Q: What does rev-vdW-DF2 give for GeSe2Sn (Pm, #6) (+0.75% strain applied along the [010] axis)?
A: The directionally averaged hole effective mass (harmonic mean) is 0.364 m₀, the elastic strain energy is 0.207 meV atom⁻¹ and the longitudinal stress in uniaxial tension (+) or compression (−) is 0.349 GPa.

As measured, O3S (Pna21) has a volume of 14.34 Å³/atom (diffraction).
Task: estimate the DFT (LDA) result for O3S (Cmcm, #63) (remark: doubtful: it relaxed to a cell whose proportions differ from the given one's by over 8%).
Answer: volume 16.0 Å3/atom

Q: What does PET-OMat-S (machine-learned potential) give for AgCu2PTe4 (Aem2, #39)?
A: The volume is 27.6 Å3/atom.

Q: What does DFT (r2SCAN) give for AsB10N8P (C222, #21)?
A: The unit cell dimension a is 3.829 Å, the b lattice parameter is 19.26 Å, the unit cell dimension c is 3.829 Å, the density is 3.836 g/cm3 and the mean nearest-neighbour distance is 1.637 Å.

Q: What does hybrid DFT (HSE06) give for MnO6Y2Zn (C2/m, #12) (antiferromagnetic order between adjacent (110) planes)?
A: The net magnetic moment μ is 0.00 Bohr magnetons per atom.

Q: What does v2-sregTM give for Co3Cr2Sn2 (R3m, #160)?
A: The electronic DOS in a window of about ±0.2 eV centered on the Fermi energy is 0.896 states/eV per atom, the near-EF spin polarization is 85.31 % and the maximum spin magnetic moment on a single atom is 2.517 Bohr magnetons.

Q: What does TM give for Pd2Zn3 (P-3m1, #164) (biaxial ε∥ = +3%, (0001) plane)?
A: The electronic DOS in a window of about ±0.2 eV centered on the Fermi energy is 0.373 states/eV per atom, the elastic strain energy is 15.40 meV atom⁻¹ and the mean biaxial stress (tension positive) is 5.692 GPa.

Task: estimate the DFT (LDA) result for MnSi (Pm-3m, #221).
Answer: electronic DOS in a window of about ±0.2 eV centered on the Fermi energy 0.932 states/eV per atom and average Fermi velocity 4.100 10⁵ m/s

As measured, unstrained Ni0.5Pt0.5 (alloy, Fm-3m) has a saturation moment per atom of 0.22 μB (average moment per atom).
Q: What does WC give for L10 NiPt (biaxial ε∥ = +1.2%, (100) plane)?
A: The net magnetic moment μ is 0.47 Bohr magnetons per atom.

Task: estimate the DFT (PBEsol) result for BaMn2O6Y (P4/mmm, #123).
Answer: electronic DOS in a window of about ±0.2 eV centered on the Fermi energy 0.150 states/eV per atom, near-EF spin polarization 51.69 %, maximum spin magnetic moment on a single atom 3.108 Bohr magnetons, VRH shear modulus G 101.9 GPa, polycrystalline Young's modulus (Hill) 257.2 GPa and elastic modulus C11 305.9 GPa

Q: What does DFT (PBEsol) give for Cd6S2SeTe3 (Cm, #8) (biaxial ε∥ = +2%, (001) plane)?
A: The directionally averaged hole effective mass (harmonic mean) is 0.128 m₀, the elastic strain energy is 3.835 meV atom⁻¹ and the mean biaxial stress (tension positive) is 1.041 GPa.

Task: estimate the DFT (PBEsol) result for NbZn2 (I4/mmm, #139).
Answer: aggregate shear-wave velocity VS 2.853 km/s and Debye characteristic temperature from elastic data 385.4 K

Task: estimate the rev-vdW-DF2 result for Sb2Se2Te (R3m, #160) (shear strain of +2.25% between the [11-20] and [1-100] directions).
Answer: elastic strain energy 1.407 meV atom⁻¹ and τ 0.694 GPa

Task: estimate the r2SCAN+D4 result for C2F6Hg2O6Se2 (P-1) (at 1.5 GPa).
Answer: calculated direct gap Eg,dir 3.360 eV

Q: What does DFT (r2SCAN) give for Cs2SrSnGeS4 (Cm)?
A: The volume is 31.0 Å3/atom.

Q: What does DFT (PBEsol) give for GaIn5Sb6 (P3m1, #156) (external pressure of 6 GPa)?
A: The volume is 30.0 Å3/atom.

Task: estimate the hybrid DFT (HSE06) result for F4MoO (C2/c, #15).
Answer: calculated direct gap Eg,dir 5.586 eV

Q: What does mTASK give for O6Sr2TiZr (Fm-3m, #225) (remark: doubtful)?
A: The directionally averaged hole effective mass (harmonic mean) is 1.265 m₀.

Task: estimate the DFT (LDA) result for BGaN2 (P3m1, #156).
Answer: enthalpy of formation -0.99 eV/atom

When unstrained PbZrO3 (Amm2) is measured, the volume is 14.36 Å³/atom (diffraction).
Q: What does hybrid DFT (HSE06) give for PbZrO3 (Amm2) (-0.75% uniaxial strain along [001])?
A: The volume is 14.5 Å3/atom.

Q: What does r2SCAN+SOC give for GeLa2Mg6Si (Amm2, #38) (remark: doubtful: it includes the strain energy of another functional's geometry)?
A: The enthalpy of formation is -0.36 eV/atom.

Q: What does r2SCAN+rVV10 give for H6NiSr (R-3m, #166)?
A: The strong optical absorption onset E_onset at 10 μm⁻¹ is 2.998 eV, the reflectance R at λ = 589 nm is 17.93 %, the RI at 589 nm is 2.469, the 589 nm extinction coefficient is 0.000, the RI at 193 nm is 1.514 and the 193 nm extinction coefficient is 0.798.

Task: estimate the DFT (PBEsol) result for Mn3Pt5 (P2/m) (+1% biaxial strain in the (001) plane).
Answer: unit cell dimension a 5.477 Å, b lattice parameter 3.896 Å, unit cell dimension c 5.399 Å, density 16.44 g/cm3, mean nearest-neighbour distance 2.674 Å and minimum first-shell coordination distance d_min of Mn 2.657 Å

Task: estimate the PBEsol+U result for Co4EuP3 (P4/mmm, #123).
Answer: electronic DOS in a window of about ±0.2 eV centered on the Fermi energy 0.489 states/eV per atom, near-EF spin polarization 8.65 % and maximum spin magnetic moment on a single atom 6.673 Bohr magnetons